Simulation summary

HSEsol predicts that tetragonal ScRuBi$_{2}$O$_{6}$ in P4/mmm, #123 (under an applied pressure of 8 GPa) has a net magnetization of 0.12 μB/atom. DFT-r2SCAN predicts that Co2OTe in P3m1 has a net magnetization of 1.00 μB/atom. DFT-PBEsol gives Hf3Mn3YGe6 in P6mm a net magnetization of 0.42 μB/atom. PBE+U predicts that Li2CoO2F in P-3m1 has a net magnetization of 0.00 μB/atom. DFT-PBE predicts that Lu<sub>2</sub>Mn<sub>3</sub>Si<sub>6</sub> in Cmmm, #65 has a net magnetization of 0.47 μB/atom. DFT-PBEsol gives MnVAsP in P3m1, #156 (under 3 GPa) a net magnetization of 0.37 μB/atom. DFT-HSE06 predicts that CuZrWO6 in P42nm has a net magnetization of 0.11 μB/atom. DFT-PBEsol gives MnFeCo4Ni2 in P3m1 (+1% biaxial strain in the (0001) plane) a net magnetization of 1.07 μB/atom. DFT-PBE gives LuFeO<sub>3</sub> in P6<sub>3</sub>cm, #185 (-2.4% uniaxial strain parallel to [0001]) a net magnetization of 0.81 μB/atom. As measured, unstrained LuFeO3 (orthoferrite, Pnma) has a saturation moment per atom of 0.0108 μB (in a saturating field, weak ferromagnetic moment of canted antiferromagnet). DFT-PBEsol predicts that stannite Cu2MnSnS4 in I-42m (+0.75% biaxial strain in the (001) plane) has a net magnetization of 0.60 μB/atom. Measurements on unstrained Cu2MnSnS4 (I-42m) find a saturation moment per atom of 0.5875 μB (in a saturating field, 1.4 K, vibrating-sample magnetometry). DFT-r2SCAN predicts that KBiRu<sub>2</sub>O<sub>6</sub> in Imm2, #44 (-4.5% uniaxial strain parallel to [001]) has a net magnetization of 0.40 μB/atom. DFT-PBEsol predicts that Mn2AuAl in Pmmm has a net magnetization of 1.49 μB/atom. DFT-r2SCAN predicts that Na<sub>2</sub>MgCrF<sub>7</sub> in Imma, #74 has a net magnetization of 0.27 μB/atom. DFT-PBE gives face-centered cubic Co (+1% (110) biaxial strain) a net magnetization of 1.63 μB/atom. In experiments on unstrained Co (fcc, Fm-3m), the saturation moment per atom is 1.7 μB (approximate value). DFT-PBEsol gives CrFeCoSi in F-43m (at 10 GPa) a net magnetization of 0.62 μB/atom. Measurements on CrFeCoSi (alloy, Fm-3m) at ambient pressure find a saturation moment per atom of 0.705 μB (saturation magnetization). DFT-PBE gives VFe in Pm-3m a net magnetization of 0.40 μB/atom. When it is measured, the net moment is 0.41 μB/atom (roughly).